As1 La1 Rh1 (space group #109) / HISS / mean atomic volume: 22 Å^3/atom; vs lab value: volume = 21.84 Å³/atom (diffraction)
Br2 Cl4 Rb2 Se1 (space group #139) / rSCAN / mean atomic volume: 30 Å^3/atom